Calculated properties

## InNiPd3Sn (space group P3m1)
PBEsol results
atomic volume: 15.8 Å3/atom

## S2Ti (space group P63/mmc)
rev-vdW-DF2 results
atomic volume: 19.0 Å3/atom
measured: S2Ti (C2/m): volume = 39.12 Å³/atom (diffraction)

## TaNbAs2 (space group Imm2), -2.4% biaxial strain in the (001) plane
r2SCAN results
atomic volume: 17.1 Å3/atom

## AsBeP (space group Pna21)
PBEsol results
atomic volume: 17.7 Å3/atom

## Cu3In2Bi (space group Amm2), at 5 GPa
PBEsol results
atomic volume: 17.8 Å3/atom

## Sc3Rh2Ag3 (space group P-62m)
SevenNet-l3i5 (machine-learned potential) results
atomic volume: 18.9 Å3/atom

## AlGa3Se3Te (space group P3m1)
rev-vdW-DF2 results
atomic volume: 26.4 Å3/atom

## 4H-SZn (space group P63mc), -2% uniaxial strain parallel to [1-100]
Stillinger-Weber (force field) results
atomic volume: 19.7 Å3/atom
measured: unstrained SZn (4-layer polytype, P63mc): volume = 19.81 Å³/atom (diffraction)